Formula  Symmetry  System  experiment  Theory  Remark  Result
tetragonal RuAl$_{3}$  P4$_{2}$/mnm  -  -  PET-OMAD-S (machine-learned potential)  -  largest normal-mode wavenumber at the simulation cell's Brillouin-zone center 434.3 cm⁻¹
orthorhombic Ca$_{2}$CdO$_{3}$  Immm  -  -  LDA  -  computed direct band gap 2.485 eV
monoclinic KAuCdS$_{2}$  P2/c  -  -  r2SCAN+rVV10  doubtful: it includes the strain energy of another functional's geometry  ΔE$_{f}$ -0.86 eV atom⁻¹
tetragonal LaScGa$_{2}$  P4/mmm  -  -  WC  -  density of electronic states g(E) within roughly 0.2 eV on either side of the Fermi level 0.633 states/eV per atom; Fermi-surface average of v$_{F}$ 3.601 10⁵ m/s; unscreened plasma energy averaged over polarisation directions 3.709 eV; Drude plasma frequency for light polarized in the basal plane 4.054 eV; Drude plasma energy ħω_p along the c axis 2.899 eV; bulk resistivity × MFP, directional mean 17.59 10⁻¹⁶ Ω m²
orthorhombic CoCuTi$_{2}$  Imm2  -  -  EAM (force field)  without LO-TO splitting  highest phonon wavenumber at q = 0 (without LO–TO splitting) 300 cm⁻¹
tetragonal Ga$_{2}$SiS  I-42d  -  -  PBEsol  without LO-TO splitting  highest phonon wavenumber at q = 0 (without LO–TO splitting) 402 cm⁻¹
trigonal BaSrAl$_{2}$Ga$_{2}$O$_{8}$  P-3  +1% biaxial strain in the (0001) plane  -  HSE06  -  computed direct band gap 5.309 eV
3R-tungsten disulfide  -  -  volume = 17.74 Å³/atom (diffraction)  r2SCAN+D3(BJ)  -  atomic volume 18.0 A^3/atom
tetragonal InAlPBi  P-4m2  -  -  SG4  -  K$_{0}$ 54 GPa
trigonal cesium bismuth bromide  -  -1.5% biaxial strain in the (0001) plane  unstrained Cs3Bi2Br9 (trigonal layered perovskite derivative, P-3m1): optical gap = 2.6 eV (powder, UV-vis diffuse reflectance)  GW (G0W0@r2SCAN)  -  computed direct band gap 4.232 eV
monoclinic La$_{2}$CoRh$_{2}$Ni  C2/m  -  -  PBEsol  -  density of electronic states g(E) within roughly 0.4 eV on either side of the Fermi level 0.903 states/eV per atom; VRH shear modulus G 39.82 GPa; E$_{VRH}$ 109.1 GPa; largest normal-mode wavenumber at the simulation cell's Brillouin-zone center 246.8 cm⁻¹; enthalpy of mixing ΔH$_{mix}$ from the R-3m end members La$_{2}$Rh$_{3}$Ni and La$_{2}$Co$_{3}$Ni -2.042 meV per atom; Poisson's ratio (Voigt–Reuss–Hill average) 0.370
V4Nb3  I4/mmm  -  -  HSE06  -  density of electronic states g(E) within roughly 0.2 eV on either side of the Fermi level 1.184 states/eV per atom
Ti2VC2Si  P-6m2  -  -  r2SCAN+D3(BJ)-ATM  -  atomic volume 11.3 A^3/atom
cubic MgSn  Pm-3m  -  -  r2SCAN+SOC  -  ΔE$_{f}$ -0.03 eV atom⁻¹
orthorhombic CaAuSb  Amm2  -  -  LDA  -  density of electronic states g(E) within roughly 0.4 eV on either side of the Fermi level 0.330 states/eV per atom
orthorhombic TaNbRu  Fmm2  -  -  r²SCAN  -  atomic volume 16.5 A^3/atom
rhombohedral CoPt$_{3}$Al$_{4}$  R3  -  -  PET-OMat-S (machine-learned potential)  -  S-wave velocity of the polycrystalline material 2.606 km/s; Debye temperature (elastic) 358.4 K
skippenite (Bi$_{2}$Se$_{2}$Te)  R-3m  at 6 GPa  Bi2Se2Te (rhombohedral tetradymite-type, R-3m) at ambient pressure: highest zone-centre phonon = 159 cm⁻¹ (300 K, polarised micro-Raman)  rev-vdW-DF2  without LO-TO splitting  highest phonon wavenumber at q = 0 (without LO–TO splitting) 182 cm⁻¹
rhombohedral BaPt$_{3}$  R-3m  -  -  r²SCAN  -  cell parameter a 4.576 Å; cell parameter along the c axis 16.29 Å; mass density 12.19 g cm⁻³; average distance from each atom to its closest neighbor 2.732 Å; shortest bond length from Pt to its first coordination sphere 2.654 Å; distance from Pt to its farthest first-shell neighbor 2.967 Å
cubic MnRhCoSi  F-43m  -  -  r²SCAN  -  lowest zone-centre optic mode frequency (negative when imaginary) 231.2 cm⁻¹
orthorhombic AgAlSTe  I2$_{1}$2$_{1}$2$_{1}$  -  -  PBEsol  -  atomic volume 24.9 A^3/atom
trigonal SrScAu$_{2}$Ga$_{2}$  P-3m1  on the lattice of SrYAu2Ga2  -  r²SCAN  -  lowest zone-centre optic mode frequency (negative when imaginary) 55.87 cm⁻¹
orthorhombic Y$_{2}$SSe$_{2}$  Immm  -1.5% biaxial strain in the (100) plane  -  PBEsol  -  atomic volume 26.1 A^3/atom
orthorhombic CGeSi$_{6}$  Amm2  -  -  r²SCAN  -  mass density 2.972 g cm⁻³; average distance from each atom to its closest neighbor 2.147 Å; cell parameter a 3.667 Å; b lattice parameter 7.398 Å; cell parameter along the c axis 10.43 Å; average distance from the C site to its 4 nearest neighbors 2.070 Å